With DFT-PBEsol, we obtain for cubic MnTe2 (space group Pa-3) a density of states within about 0.4 eV of the Fermi level of 0.867 states/eV per atom, a spin polarisation near the Fermi level of -81.39 % and a largest spin moment on one atom of 1.188 μB. In the lab, MnTe2 (Pa-3) shows an ordered moment of 4.28 μB (for Mn, at 4 K).
Calculations on a sheet of W3TeSe5 with DFT-r2SCAN (remark: doubtful) yield an ionization potential of 5.05 eV.
Calculations on ZrTiSeS5 (space group Pm) with PET-OMAD-S+D3(BJ) (machine-learned potential) (remark: without LO-TO splitting) yield a highest zone-center phonon frequency of 487 cm⁻¹.
With PBEsol0, we obtain for a F_i× center in MgO (supercell of 54 atoms) (remark: doubtful) a calculated widest gap near the Fermi level of 4.427 eV. When undoped MgO (rock salt, Fm-3m) is measured, the band gap is 7.7 eV.
Calculations on a neutral H interstitial in ScN (space group I4/mmm) (under +1.6% of biaxial strain in the (001) plane, 32-atom cell, N-rich) with WC (remark: doubtful: it includes the strain energy of another functional's geometry) yield a formation energy of 0.68 eV.
With DFT (LDA), we obtain for a two-dimensional crystal of rhombohedral SbScSeTe2 (space group R3m) (thickness of 2 layers) a cleavage energy of 0.55 J/m².
Calculations on the (100) surface of TaNbP2 (space group Imm2) (8.3 Å film) with DFT-PBE yield a work function of 4.35 eV.
Calculations on a P_Si center (site 4 of 7) in trigonal Ge5Si7 (space group P3m1) (1/21 substitution) with DFT-PBE yield a substitution energy of 0.45 eV.
With PBE+D3, we obtain for hcp Cd(10-10) surface (slab thickness = 10.2 Å) (remark: doubtful) a surface energy of 0.62 J/m². Measurements on Cd (phase not stated) find a mean surface energy of 0.675 J/m² (563 to 573 K).
Calculations on a Se_F center in orthorhombic PbFCl (space group Pmmn) ((100)-oriented, in-plane biaxial strain of -2%, 1 of 8 sites doped) with DFT-PBE yield a calculated widest gap near the Fermi level of 2.304 eV and a calculated gap between filled and empty levels of 0.000 eV. In experiments on undoped PbFCl (P4/nmm), the band gap is 5.2 eV (single crystal, reflection spectroscopy).
Calculations on rhombohedral Pt3Pd2(10-11) surface (space group R-3m) (slab thickness = 4.8 Å) with EAM (force field) yield a surface energy of 2.17 J/m².
Calculations on trigonal AgInSn(11-20) surface (space group P3m1) (slab thickness = 8.7 Å) with DFT-r2SCAN yield a work function of 4.23 eV.
With DFT-PBE, we obtain for Cu(001) surface (slab thickness = 5.5 Å) a mean distance to the nearest neighbour of 2.538 Å, a distance between the film's outermost nuclei of 3.544 Å and a shortest distance between two atoms of 2.538 Å.
With DFT-PBEsol, we obtain for tetragonal Cd2SeS (space group P-4m2) a shear modulus (Hill average) of 16.34 GPa, a Young's modulus (Hill average) of 44.73 GPa, an energy of mixing from CdSe and CdS in the F-43m structure of 5.782 meV/atom, a Poisson's ratio (Hill average) of 0.369, a longitudinal speed of sound in a polycrystal of 3.865 km/s and a transverse speed of sound in a polycrystal of 1.761 km/s.
Calculations on zinc-blende BP(110) surface (space group F-43m) (slab thickness = 8.0 Å) with revPBE yield an ionization potential of 5.63 eV.
With WC, we obtain for rock-salt CaTe (remark: doubtful: it includes the strain energy of another functional's geometry) a formation energy of -1.73 eV per atom. Measurements on CaTe (Fm-3m) find a formation enthalpy of -263.6 kJ/mol (B1, 298.15 K).